Calculated properties

r²SCAN+D3(BJ) gives β-BiI (+1.5% uniaxial strain along [100], other dimensions held) an electron effective mass m* of 0.21 m_0. In experiments on BiI (C2/m), the electron mass is 0.15 m_e (2.6e+18 carriers per cm³, in the basal plane, Shubnikov-de Haas cyclotron mass).